First-principles data

Compound, Space group, Case, Functional, Remark, Result, lab value
BiRh2CrO6, R3, -, PBE+U, -, lattice constant a 5.393 Å; lattice constant c 14.29 Å, -
Cs2SnBr3I3, Fmm2, under biaxial strain of +2.4% in the (100) plane, PET-MAD-S 1.6+D3(BJ) (machine-learned potential), -, volume 39.9 Å³/atom, -
WReO6, P4/mmm, at 9 GPa, DFT-PBEsol, -, lattice constant a 5.287 Å; lattice constant c 3.737 Å; density 7.409 g/cm³; mean distance to the nearest neighbour 1.856 Å; shortest distance from O to its first shell of neighbours 1.849 Å; longest distance from O to its first shell of neighbours 1.890 Å, -
MgSnSb2, Ima2, -, LAK, doubtful: it includes the strain energy of another functional's geometry, formation energy 0.11 eV/atom, -
SnSSe, -, "two-dimensional (2D) nanosheet, -1.6% in-plane biaxial strain", DFT-PBEsol, -, lowest optical phonon at the zone centre (negative if imaginary) 136.2 cm⁻¹, -
CoAg, Cmmm, -, DFT-PBEsol, -, net magnetic moment 0.83 μB/atom, -
FeB, I41/amd, -, PET-OMat-S (machine-learned potential), -, formation energy -0.38 eV/atom, FeB (Pnma): formation enthalpy = -17 kcal/mol (298 K)
CaAgAs, P-62m, under biaxial strain of +1.6% in the (0001) plane, DFT-r2SCAN, -, lowest optical phonon at the zone centre (negative if imaginary) 67.85 cm⁻¹, -
Bi2ScAlO6, P4/mmm, at 10 GPa, DFT-PBEsol, -, volume 11.2 Å³/atom, -
Ru5Rh, Pmm2, under biaxial strain of +1% in the (001) plane, DFT-PBE, -, "density of states within about 0.4 eV of the Fermi level 0.949 states/eV per atom; energy relative to the unstrained cell 5.473 meV/atom; mean in-plane stress, positive in tension 6.159 GPa", -
Pd3PtNi8, C2/m, -, DFT-PBEsol, -, density of states within about 0.4 eV of the Fermi level 1.499 states/eV per atom; spin polarisation near the Fermi level -58.81 %; largest spin moment on one atom 0.778 μB, -
niccolite (NiAs), -, -, DFT-r2SCAN, -, density 7.878 g/cm³; mean distance to the nearest neighbour 2.428 Å; lattice constant a 3.601 Å; lattice constant c 5.016 Å; mean distance from the Ni site to its 8 nearest neighbours 2.448 Å, "density = 7.78 g/cm³ (nickeline, specific gravity), a = 3.618, c = 5.034 Å (niccolite, 298 K, X-ray diffraction)"
Mn3SeTe2, Imm2, -, SevenNet-0 (machine-learned potential), without LO-TO splitting, highest zone-center phonon frequency 201 cm-1, -
Ni2InSb, Immm, -, DFT-PBE, -, volume 16.5 Å³/atom, -
NaCu3HfSe4, P-43m, -, revPBE, -, mean electron effective mass 0.29 m_e, -
Sb2Te3, -, "two-dimensional (2D) nanosheet, +1.5% in-plane biaxial strain", DFT-PBE, -, electron affinity 4.67 eV, -
AlNO4, P3_121, -, MACE-MPA-0+D3(BJ) (machine-learned potential), -, volume 10.0 Å³/atom, -
Ag2PdAl, F-43m, -, revPBE, -, volume 16.6 Å³/atom, -
HfZr2VS8, P3m1, -, rev-vdW-DF2, -, lattice constant a 3.561 Å; lattice constant c 22.92 Å; density 4.410 g/cm³; mean distance to the nearest neighbour 2.515 Å, -
β-quartz GeO2, -, -, DFT-PBEsol, -, energy relative to the I-4m2 structure 66.29 meV/atom, -
NaSb, P21/c, "+3% uniaxial strain along [100], other dimensions held", DFT-PBE, -, mean electron effective mass 0.23 m_e, -
MoSiC2, P3m1, -, DFT-r2SCAN, doubtful: it includes the strain energy of another functional's geometry, formation energy 0.15 eV/atom, -
PdPt3Ni4Si8, Pm, at 10 GPa, DFT-PBEsol, -, volume 12.8 Å³/atom, -
SbSBr, Pnma, under biaxial strain of +2.25% in the (001) plane, PBE+D3(BJ), -, lattice constant a 8.365 Å; lattice constant b 4.018 Å; lattice constant c 9.517 Å; density 4.853 g/cm³; mean distance to the nearest neighbour 2.648 Å; shortest distance from Sb to its first shell of neighbours 2.504 Å, "SbSBr (Pnma): a = 8.2, b = 3.95, c = 9.7 Å (diffraction, on the paper's own axes); unstrained SbSBr (Pnma): density = 4.94 g/cm³ (298 K, X-ray)"
MnAu, Pm-3m, -, DFT-PBE, -, volume 16.4 Å³/atom, -
In2AlAs2Sb, P3m1, at 3 GPa, DFT-r2SCAN, -, change in volume -4.788 %, -
Ti2MnFe, P4/mmm, under biaxial strain of +1.5% in the (001) plane, DFT-PBE, without LO-TO splitting, highest zone-center phonon frequency 343 cm-1, -
cubic MgTi2O4, -, under biaxial strain of -1.6% in the (001) plane, DFT-PBEsol, -, volume 10.6 Å³/atom, -
Al2NP, P3m1, -, DFT-PBEsol, -, formation energy -0.69 eV/atom, -
Li3Ni4NbO8, C2/m, opposite spins on successive (110) layers, DFT-PBE, -, volume 9.3 Å³/atom, -
IrCo3GeSi3, Pm, -, DFT-PBEsol, -, mean distance from the Co site to its 10 nearest neighbours 2.531 Å, -
ordered Ge0.75Si0.25, R3m, -, GFN1-xTB (tight binding), -, volume 23.7 Å³/atom, -